DFT results

crystal	space group	case	theory	remark	result	measured
AgZn6Zr2	P6/mmm	neutral vacancy on the Zr sublattice (V_Zr), 27 atoms per supercell	v2-sregTM	-	electronic DOS in a window of about ±0.4 eV centered on the Fermi energy 0.545 states/eV per atom	-
Co2SiTi	Fm-3m	-	HSE06 hybrid DFT	-	net spin moment 0.50 μ_B/atom	saturation moment per atom = 0.49 μB (L2_1 Heusler, 5 K, SQUID magnetometry)
Zr5Ti3N8	P4/mmm	Nb substituting for Zr (site 3 of 3), 5% Nb	DFT (PBEsol)	-	electronic DOS in a window of about ±0.4 eV centered on the Fermi energy 0.384 states/eV per atom	-
Nb5Mo4Fe	P4/mmm	(110) surface, 9.0 Å film	HISS	-	net spin moment 0.22 μ_B/atom	-
MnO4Ti2	I41/amd	neutral vacancy on the Mn sublattice (V_Mn), 28 atoms per supercell	r2SCAN meta-GGA	-	electronic DOS in a window of about ±0.4 eV centered on the Fermi energy 0.467 states/eV per atom; spin polarisation of the electronic states near the Fermi level 23.03 %; total magnetic moment per cell 18.44 μB; largest local magnetic moment (spin contribution) 4.391 μB	-
Ge6MoV2	C222	(001) surface plane, 13.2 Å thick film	DFT (PBEsol)	-	work function 4.36 eV	-
Mo2Pt5Rh2	C2/m	(100) surface plane, 16.5 Å thick film	DFT (PBEsol)	-	work function 5.13 eV	-
W2Mo2S5Te3	P3m1	Bi substituting for Te (site 3 of 3), 1 in 9	r²SCAN+D3(BJ)	doubtful: the moment doesn't fit the electron count, so bands are partly filled on this k-mesh	theoretical HOMO-LUMO gap 0.000 eV	-
Hf2N6TiZr3	C2/m	Hf-site vanadium, 1 of 6 replaced	HSE06 hybrid DFT	-	spin polarisation of the electronic states near the Fermi level -7.34 %; largest local magnetic moment (spin contribution) 2.037 μB	-
AsSc5Te5	C2/m	-	r²SCAN+SOC	-	electronic DOS in a window of about ±0.4 eV centered on the Fermi energy 0.391 states/eV per atom	-
Ge11Sn	Pm	-	optB88-vdW	-	electronic DOS in a window of about ±0.4 eV centered on the Fermi energy 0.070 states/eV per atom	-
H2KO2P	C2/c	neutral vacancy on the H sublattice (V_H), 24 atoms per supercell	HLE17	-	total magnetic moment per cell 1 μB	-
PdZn3	I4/mmm	neutral vacancy on the Zn sublattice (V_Zn) (site 1 of 2), 36 atoms per supercell	r2SCAN meta-GGA	-	electronic DOS in a window of about ±0.4 eV centered on the Fermi energy 0.252 states/eV per atom	-
Hf4NbZn5	P4/mmm	(101) surface plane, 6.5 Å thick film	BEEF-vdW	-	electronic DOS in a window of about ±0.2 eV centered on the Fermi energy 1.083 states/eV per atom	-
Co8N	Fm-3m	N-site C (C_N), 1 of 4 replaced	r2SCAN meta-GGA	-	substitutional energy 0.47 eV	-
Ba2O6ScZr	Fm-3m	neutral Ba self-interstitial (Ba_i), 30-atom simulation cell, with respect to the elemental phases	SOGGA	doubtful: it includes the strain energy of another functional's geometry	energy of formation 1.27 eV	-
BIr4Mg2Sc2	I4/mmm	(101) surface plane, 4.7 Å thick film	HSE12s	doubtful: it includes the strain energy of another functional's geometry	E_surf 1.80 J/m²	-
Na3AuO2	P42/mnm	(100) surface, 9.7 Å film	HSE06 hybrid DFT	-	mean nearest-neighbor separation 2.122 Å; distance between the top and bottom atomic planes of the slab 9.582 Å; shortest interatomic distance d_min 1.965 Å	-
AuCuIn	I4/mmm	-	PET-MAD-S 1.6 (machine-learned potential)	-	formation energy from the elements -0.13 eV per atom	-
C3Hf4	R-3m	(10-11) surface plane, 14.1 Å thick film	r2SCAN meta-GGA	-	electronic DOS in a window of about ±0.2 eV centered on the Fermi energy 0.556 states/eV per atom	-
AlC4Cs2GaO12	P-1	-	OFR2	doubtful: it includes the strain energy of another functional's geometry	formation energy referenced to the R-3 phases of CsAlC2O6 and CsGaC2O6 0.876 meV per atom	-
Mg2InGa	P4/mmm	Zn substituting for In, 8.33% Zn	v2-sregTM	doubtful	electronic DOS in a window of about ±0.4 eV centered on the Fermi energy 0.353 states/eV per atom	-
Ga2In5Sn4	C2/m	Sn-site Pb (Pb_Sn) (8-fold site), 1 of 12 replaced	r²SCAN+SOC	doubtful: it includes the strain energy of another functional's geometry	substitutional energy -0.09 eV	-
InNiY2	P4/mmm	(110) surface plane, 7.2 Å thick film	DFT-LDA	doubtful: it includes the strain energy of another functional's geometry	E_surf 1.23 J/m²	-
Ba3InS6Sm	R-3c	-	HSE06 hybrid DFT	doubtful	theoretical largest gap near EF 2.182 eV; theoretical HOMO-LUMO gap 2.182 eV	-
HfS4Ti	Imma	-	r2SCAN meta-GGA	doubtful: the cell and its end members may not have kept one structure	formation energy referenced to the Fd-3m phases of TiS2 and HfS2 10.79 meV per atom	-
Fe2Ni5	C2/c	(110) surface plane, 8.0 Å thick film	r2SCAN meta-GGA	-	net spin moment 1.40 μ_B/atom	-
ecandrewsite (O3TiZn)	-	Zn-site In (In_Zn), 1 of 8 replaced	rev-vdW-DF2	-	total magnetic moment per cell 0.998 μB; largest local magnetic moment (spin contribution) 0.273 μB	-
Hf2N2Se	Immm	(100) surface plane, 12.4 Å thick film	HISS	doubtful: it includes the strain energy of another functional's geometry	E_surf 1.86 J/m²	-
SrFeO2Cl	C2/m	-	r2SCAN meta-GGA	not the ground state	largest local magnetic moment (spin contribution) 3.922 μB	-
As4BGa2In	R3m	In-site Hg (Hg_In), 1 of 4 replaced	r²SCAN+SOC	doubtful: it includes the strain energy of another functional's geometry	substitutional energy 0.79 eV	-
δ′-NNb	-	N-site F (F_N), 1 of 18 replaced	HSE06 hybrid DFT	-	electronic DOS in a window of about ±0.4 eV centered on the Fermi energy 0.141 states/eV per atom	-